Within HSE06+D3, the cadmium tin sulfide Cd2SnS4 [I-4, #82] is found to have a magnetic moment of 0.00 μB per atom.
Within DFT-r2SCAN, the sodium vanadium oxide NaV6O15 [P-1, #2] is found to have a calculated VBM–CBM gap of 0.00 eV.
Within r²SCAN+rVV10, the aluminum telluride Al7Te10 [R32, #155] is found to have a formation energy of -0.52 eV/atom.
Within DFT-r2SCAN, the lanthanum tantalum nitride La3Ta3N8 [Pc, #7] is found to have a formation energy of -1.59 eV/atom.
Within r²SCAN+rVV10, K3Mn2H2Cl5 [Immm, #71] is found to have a vertical energy gap from the conduction band edge to the next band up of 0.02 eV, a minimum energy spacing between the highest and second-highest valence bands near the band edge of 0.00 eV, a mh* along the lightest direction of 0.62 m₀, a magnitude of the exchange splitting of the valence band edge of 0.00 eV and a separation ΔE between the top valence band and the next lower band at the hole band edge of 0.04 eV.
Within DFT-HSE06, Ba2SnS4 [Pnma] is found to have a calculated VBM–CBM gap of 3.17 eV.
Within DFT-HSE06, the gadolinium oxide Gd2O3 [Cmce, #64] is found to have a calculated VBM–CBM gap of 5.48 eV. In experiments on Gd2O3 (cubic, Ia-3), the band gap is 5.4 eV.
ThOTe [P4/nmm] was studied in DFT-r2SCAN, where its Wulff area ratio A_{hkl}/A_total for the dominant form equals 88 %, its flatness of the equilibrium crystal habit equals 14.33 and its elongation of the equilibrium crystal habit equals 1.
Within DFT-r2SCAN, MgNi2Ga [Fm-3m] is found to have a crystal density of 7.01 g cm⁻³, an E_hull (compound itself excluded from the hull) of 41 meV/atom, an atomisation energy per atom of 3.77 eV/atom and a density of states at the Fermi energy of 0.56 per eV per atom.
Ni(IO3)2 [P3, #143] was studied in DFT-r2SCAN, where its maximum local magnetic moment equals 1.65 μ_B, its saturation magnetisation μ_0M_s equals 0.00 T and its min(E_non-FM) − EFM equals -1 meV per magnetic atom.
Within DFT-r2SCAN, B33 HfPt is found to have a shear elastic modulus of 63 GPa.
La7Au3 [P63mc] was studied in DFT-r2SCAN, where its volume per atom equals 32.5 A^3/atom.
Within r²SCAN, averaged at 300 K, over all directions, Y4Al4O11 [P1] is found to have an average hole effective mass of 1.19 m₀.
Within DFT-r2SCAN, the strontium bismuth iridium oxide Sr9Bi3Ir8O36 [R3, #146] is found to have a magnetic moment of 0.00 μB per atom.
CsRh6Al4Bi2 intermetallic [P4/mmm, #123] was studied in DFT-r2SCAN, where its volume per atom equals 19.5 A^3/atom.
PaTa2 intermetallic [I4/mmm, #139] was studied in DFT-r2SCAN, where its formation energy equals 0.07 eV/atom.
ZnInGa2AsS4 [P1, #1] was studied in DFT-HSE06, where its calculated minimum direct band gap equals 2.72 eV and its bandgap calculated with spin–orbit coupling (SOC) equals 2.69 eV.
LaLu(BO3)2 [Pmc21] was studied in an estimate of Ce³⁺'s light (r²SCAN+U ΔSCF and a learned potential's force constants, scaled to measurement), where its estimated Ce³⁺ 5d→4f emission energy equals 3.51 eV.
Within DFT-r2SCAN, a neutral Y vacancy defect in ThCr2Si2-type YIr2Si2 is found to have a ΔM_tot per vacancy of 0.00 μ_B.
Within DFT-HSE06, the actinium phosphide AcP [P63/mmc, #194] is found to have a volume per atom of 31.2 A^3/atom.
Within DFT-r2SCAN, NiCu3Al8 intermetallic [Pm-3m, #221] is found to have a crystal density of 4.15 g cm⁻³, an E_hull (compound itself excluded from the hull) of 15 meV/atom, an atomisation energy per atom of 4.04 eV/atom and a density of states at the Fermi energy of 0.30 per eV per atom.
Within DFT-r2SCAN, the gadolinium beryllium aluminum oxide GdBeAlO4 [Pnma, #62] is found to have a calculated VBM–CBM gap of 4.83 eV.
Within r²SCAN+rVV10, the (111) surface plane of CoGaAl2 intermetallic [P42/mnm, #136] (spin-unpolarized) is found to have a γ_surf of 1.59 J/m^2.
Within r²SCAN+rVV10, Ba2NI [R-3m, #166] is found to have a crystal density of 5.52 g cm⁻³ and an atomisation energy per atom of 3.99 eV/atom.
Within DFT-r2SCAN, the (0001) surface plane of copper beryllium oxide Cu18BeO [R3m, #160] is found to have a γ_surf of 0.13 J/m^2.
Cu3Au-type TiPt3 was studied in DFT-r2SCAN, where its formation energy equals -0.92 eV/atom.
the cesium calcium chloride Cs3Ca2Cl7 [I4/mmm, #139] was studied in r²SCAN+rVV10, where its volume per atom equals 33.1 A^3/atom.
Within r²SCAN+rVV10, RbY2AsTe2 [P63/mmc] is found to have a shear elastic modulus of 28 GPa and an elastic modulus of 68 GPa.
A Pd-on-Ag substitution in AgSbS2 [Pnma, #62] was studied in the study of a defect (r²SCAN+rVV10, against HSE06's band edges), where its ΔHf of the defect at EF = E_VBM + Eg/2 in its most favorable growth limit equals 0.76 eV.
Within DFT-r2SCAN, Dy2Si9B36C [Cm, #8] is found to have a formation energy of -0.23 eV/atom.
ThNH [R-3m, #166] was studied in DFT-HSE06, where its calculated minimum direct band gap equals 2.81 eV and its bandgap calculated with spin–orbit coupling (SOC) equals 2.57 eV.
Within r²SCANh, Cu23ZnThAs7S32 [Cm, #8] is found to have a volume per atom of 18.5 A^3/atom.